DFT results

| Formula | Space group | Case | Functional | Remark | Result | measured |
|---|---|---|---|---|---|---|
| GaAlN2 | Cm | - | hybrid DFT (HSE06) | - | calculated VBM–CBM gap 4.41 eV | - |
| trigonal InAlSb2 | P3m1, no. 156 | +0.75% uniaxial strain parallel to [11-20] | PET-MAD-S 1.6 (machine-learned potential) | - | mean atomic volume 32.2 Å³/atom | - |
| goethite (HFeO2) | - | - | DFT (r2SCAN) | - | largest local magnetic moment (spin contribution) 3.734 μ_B | ordered moment 4 μB (α (goethite), for Fe) |
| trigonal WMoN2 | P3m1, no. 156 | (10-10) in-plane biaxial strain of +2% | rVV10 | - | mean atomic volume 12.3 Å³/atom | - |
| hexagonal Li6CS | P-6m2, no. 187 | - | MACE-MPA-0 (machine-learned potential) | - | ΔE_f -0.30 eV/atom | - |
| tetragonal CdZn2S3 | I-4m2, no. 119 | - | PET-OMat-S (machine-learned potential) | - | mean atomic volume 22.0 Å³/atom | - |
| orthorhombic SnGeSi2O8 | Cmm2, no. 35 | -2% uniaxial strain parallel to [100] | rigid-ion Morse (force field) | - | total energy per atom referenced to zero strain 4.841 meV atom⁻¹; uniaxial tensile stress (negative in compression) -8.350 GPa | - |
| monoclinic GeBiSbTe4 | P2, no. 3 | (001) in-plane biaxial strain of +2.4% | DFT-PBE | - | mean atomic volume 34.8 Å³/atom | - |
| orthorhombic Pb2LaNbO6 | Pmm2, no. 25 | -3% uniaxial strain parallel to [001] | DFT (r2SCAN) | - | mean atomic volume 17.2 Å³/atom | - |
| monoclinic GaAl3B2P6 | Cm, no. 8 | -4.5% biaxial strain parallel to (100), zero out-of-plane strain | HSE06@PBE | - | calculated VBM–CBM gap 1.30 eV | - |
| TaSeS | - | freestanding sheet | DFT-PBE | - | cell length a 5.888 angstrom; average nearest-neighbor distance 2.522 angstrom; distance between the outermost atomic planes 3.486 angstrom | - |
| Ge2SeTe | - | freestanding sheet, +2% equibiaxial in-plane strain | HSE06@PBE | - | electron affinity 3.52 eV | - |
| LiBiHf2O6 | P4/mmm | on the lattice of LiBiTi2O6 | DFT-PBEsol | - | calculated VBM–CBM gap 2.26 eV | - |
| orthorhombic SiO2 | Imma, no. 74 | +1.6% biaxial strain parallel to (100), zero out-of-plane strain | Tersoff (force field) | without LO-TO splitting | highest phonon wavenumber at q = 0 (without LO–TO splitting) 1201 cm-1 | unstrained SiO2 (rutile (stishovite), P42/mnm): highest zone-centre phonon 967 cm⁻¹ (Raman scattering) |
| demicheleite-(Cl) (BiSCl) | - | under 1.5 GPa pressure | DFT (LDA) | - | CBM effective mass 0.86 m_e | - |
| ScGaO3 | Pm-3m | - | hybrid DFT (HSE06) | - | calculated VBM–CBM gap 0.00 eV | - |
| tetragonal RuNiAl2 | P4/mmm, no. 123 | -0.5% uniaxial strain parallel to [100] | PET-OMat-S (machine-learned potential) | - | lowest q = 0 optical phonon frequency ν_opt (minus sign if imaginary) 161.6 cm-1 | - |
| trigonal W2S3Se | P3m1, no. 156 | under 4.5 GPa pressure | PBE+D3(BJ) | - | lowest q = 0 optical phonon frequency ν_opt (minus sign if imaginary) 40.30 cm-1; mean electronic dielectric constant ε_∞ 13.06; n_∞ (orientational average) 3.614 | - |
| cubic GeTe | Fm-3m, no. 225 | - | PW91 | - | calculated VBM–CBM gap 0.39 eV | GeTe (amorphous): optical gap 0.7 eV (298 K, Tauc gap) |
| Sr2PbHfO6 | Fm-3m | - | DFT (r2SCAN) | - | ρ_calc 7.546 g/cm^3; average nearest-neighbor distance 2.230 angstrom; cell length a 8.331 angstrom; ⟨d⟩ from the Hf site to its 6 NNs 2.040 angstrom | - |
| trigonal TiPt2Se6 | P-3m1, no. 164 | +2.4% biaxial strain parallel to (0001), zero out-of-plane strain | GFN1-xTB (tight binding) | - | D(E) averaged from about 0.2 eV below to about 0.2 eV above E_F 0.836 states/eV per atom; total energy per atom referenced to zero strain 9.810 meV atom⁻¹; average in-plane stress (σ_xx + σ_yy)/2 (tensile > 0) 3.418 GPa | - |
| lithium niobite (LiNbO2) | - | -3.6% uniaxial strain parallel to [0001] | DFT-PBE | - | CBM effective mass 1.55 m_e | - |
| beta-SrCN2 | R-3m | - | HSE06@PBE | - | calculated direct band gap 5.341 eV | - |
| orthorhombic TaNb3As2Sb2 | Pmm2, no. 25 | - | DFT-PBE | doubtful: it includes the strain energy of another functional's geometry | ΔE_f -0.33 eV/atom | - |
| monoclinic InAsAlN3 | P21, no. 4 | - | DFT-PBEsol | - | ρ_calc 5.518 g/cm^3; average nearest-neighbor distance 1.911 angstrom; cell length a 5.452 angstrom; unit cell dimension b 5.886 angstrom; unit-cell parameter c 5.561 angstrom; conventional unit cell angle β 119.2 degrees | - |
| monoclinic In4Ga3AlN8 | Pm, no. 6 | (001) in-plane biaxial strain of +2% | PET-OMAD-S (machine-learned potential) | - | total energy per atom referenced to zero strain 7.744 meV atom⁻¹; average in-plane stress (σ_xx + σ_yy)/2 (tensile > 0) 4.675 GPa | - |
| monoclinic Sn7ZnO8 | Cm, no. 8 | +2% uniaxial strain parallel to [100] | rev-vdW-DF2 | - | CBM effective mass 0.48 m_e | - |
| monoclinic In3Ga2AlP6 | Cm, no. 8 | - | HSE03 | - | calculated direct band gap 1.776 eV | - |
| cubic ZnTe | F-43m, no. 216 | - | PBE+D3(BJ) | - | calculated direct band gap 1.274 eV | band gap 2.2 eV (cubic, 298 K) |
| orthorhombic MgZnO2 | Pmc21, no. 26 | -1% uniaxial strain parallel to [100] | rigid-ion Morse (force field) | - | lowest q = 0 optical phonon frequency ν_opt (minus sign if imaginary) 93.37 cm-1 | - |
| rhombohedral Ga5AlP6 | R3, no. 146 | - | DFT-PBEsol | - | ΔE_f -0.42 eV/atom | - |
| InGa3Se3S | P3m1 | - | PBE+D3(BJ) | - | ΔE_f -0.55 eV/atom | - |